Computed values

With PBEsol, we obtain for beta-Ga2O3 [C2/m] a mean atomic volume of 10.6 Å^3/atom. Measurements on it find a volume of 10.44 Å³/atom (273 K, diffraction).
Calculations on SnWTe4 [No. 10] with rev-vdW-DF2 yield a lowest q = 0 optical phonon frequency ν_opt (minus sign if imaginary) of 36.23 cm^-1.
With SevenNet-l3i5 (machine-learned potential), we obtain for monoclinic GaAlO3 [C2/m] (+1.5% biaxial strain in the (001) plane) a mean atomic volume of 10.6 Å^3/atom.
With rev-vdW-DF2, we obtain for Ge2BiSb3S8 [No. 8] (remark: doubtful: the gap is so narrow that the bands may be inverted) a harmonic mean of the directional hole effective masses of 0.377 mₑ.